Computed values

Experimentally, MnFeNiGa (F-43m) has a saturation moment per atom of 0.8625 μB (5 K, SQUID magnetometry). Within r2SCAN, MnFeNiGa (F-43m) is found to have a magnetic moment of 1.04 μ_B/atom.

F6InNi (No. 148) (+1.5% [0001] uniaxial strain) was studied in HSE06 (remark: doubtful: the run may have ended in a false, metastable or unconverged electronic or spin state), where its magnetic moment equals 0.12 μ_B/atom.